DFT results

1. NiAs-type niobium monosulfide, +1% [1-100] uniaxial strain: MACE-MPA-0 (machine-learned potential) volume per atom 15.8 Å^3/atom [expt.: unstrained NbS (P63/mmc): volume 15.42 Å³/atom (diffraction)]
2. MgAl2SnO6 in R3: AM05 average ε∞ 3.568, n_avg (long-wavelength limit, mean over directions) 1.889, linear birefringence (e-ray index minus o-ray index) -0.040
3. Sr2GeN2F2 in P-3m1, trigonal: r2SCAN lowest zone-centre optic mode frequency (negative when imaginary) 69.13 cm^-1, average ε∞ 3.074, n_avg (long-wavelength limit, mean over directions) 1.753
4. Au4V in I4/m, tetragonal: LDA (VWN) (remark: not the ground state) magnetic moment per atom 0.35 μ_B/atom [expt.: saturation moment per atom 0.184 μB (Ni4Mo type)]
5. In2PtMg6 in P-62m, hexagonal: HSE06 calculated energy band gap 0.00 eV
6. Ga7P2As2Sb3 in I-4m2: PBEsol (remark: doubtful: the gap is so narrow that the bands may be crossed or inverted) calculated energy band gap 0.07 eV
7. ScBa2O3F in P4/nmm, tetragonal, -0.8% [001] uniaxial strain: PET-OMat-S (machine-learned potential) lowest zone-centre optic mode frequency (negative when imaginary) 43.25 cm^-1
8. 3C-SiC in F-43m, +4.5% biaxial strain in the (111) plane, other dimensions held: HISS calculated energy band gap 2.57 eV [expt.: unstrained SiC (3C, F-43m): band gap 2.36 eV (300 K)]
9. Li2CaMgCl6 in R3: PBEsol volume per atom 21.1 Å^3/atom
10. Ga12Ru3Fe in Amm2, orthorhombic: HSE06 longest Ru bond length in the first coordination shell 2.876 Å
11. boron trichloride in P6_3/m, hexagonal, at 4 GPa: PET-OMat-S+D3(BJ) (machine-learned potential) lowest zone-centre optic mode frequency (negative when imaginary) 62.28 cm^-1
12. AgScO in P4/nmm, tetragonal: HSE06 calculated energy band gap 0.00 eV
13. manganese aluminum boride MAB phase, +2% [100] uniaxial strain: PBEsol D(E) averaged from about 0.2 eV below to about 0.2 eV above EF 0.545 states/eV per atom, spin polarisation in the vicinity of the Fermi level 22.39 %, largest local spin magnetic moment μ_spin 0.359 μ_B, strain energy Es 4.038 meV per atom, uniaxial stress (tension positive) 7.316 GPa [expt.: unstrained Mn2AlB2 (Cmmm): ordered moment 0.71 μB (for Mn, 1.6 K, neutron powder diffraction)]
14. Al4CuPdLa2 in Amm2, orthorhombic: N12 D(E) averaged from about 0.2 eV below to about 0.2 eV above EF 0.469 states/eV per atom
15. AgLi2Y3 in P4/mmm, tetragonal: HSE06 lowest zone-centre optic mode frequency (negative when imaginary) 66.14 cm^-1
16. H2SO4 in C2/c: LDA volume per atom 9.7 Å^3/atom [expt.: volume 11.15 Å³/atom (diffraction)]
17. MoTiSi2 in C2/m, monoclinic: PBEsol compression modulus 176 GPa
18. MgLiCsTe2 in I-4m2, tetragonal: GW (G0W0 from HSE06) calculated minimum vertical band gap 4.203 eV
19. Ag2MgBa in R-3m, rhombohedral: HSE06 heat of formation -0.24 eV per atom
20. CuPdPtHf in I-4m2, tetragonal: r2SCAN volume per atom 15.4 Å^3/atom
21. CsNbCl6 in R-3, at 8 GPa: LDA lowest zone-centre optic mode frequency (negative when imaginary) 89.02 cm^-1
22. Ga3P2As in Imm2, orthorhombic: r2SCAN compression modulus 84 GPa
23. GeSi3 in P-6m2: r2SCAN a 3.866 Å, c-axis lattice parameter 12.78 Å, density 3.150 g cm⁻³, average nearest-neighbor distance 2.367 Å, minimum distance from Si to its nearest neighbors 2.360 Å, longest Si bond length in the first coordination shell 2.413 Å
24. SnRu2Zr in Fm-3m, cubic, +0.5% (001) biaxial strain: HSE06 (remark: without LO-TO splitting) maximum zone-center phonon frequency (no LO-TO splitting) 225 cm^-1
25. MnCd3Se4 in R3m, rhombohedral: PBEsol (remark: not the ground state) lowest zone-centre optic mode frequency (negative when imaginary) 26.88 cm^-1
26. AuZn2Ga in R3m: HSE06 heat of formation -0.08 eV per atom
27. tetragonal germanium arsenide: PBEsol bulk resistivity at room temperature 8.7 μΩ·cm
28. CaReBr5Cl in P1: rVV10 (remark: not the ground state; without LO-TO splitting) maximum zone-center phonon frequency (no LO-TO splitting) 275 cm^-1
29. barium disilicide in P6_3mc, hexagonal: PBEsol calculated energy band gap 0.00 eV [expt.: BaSi2 (orthorhombic BaSi2 type, Pnma): band gap 1.3 eV (300 K, indirect)]
30. FeB-type MnB in Pnma, +2% biaxial strain in the (100) plane, other dimensions held: r2SCAN lowest zone-centre optic mode frequency (negative when imaginary) 236.9 cm^-1
31. wolframite-type NiMoO4 in P2/c, -1.2% uniaxial strain along [100]: r2SCAN (remark: not the ground state) lowest zone-centre optic mode frequency (negative when imaginary) 108.2 cm^-1
32. InAg2BS4 in I-4, tetragonal: PET-OMat-S (machine-learned potential) shear modulus (VRH average) 20.84 GPa, E_VRH 56.56 GPa, C11 89.00 GPa, C12 55.32 GPa, C13 56.02 GPa, C33 82.61 GPa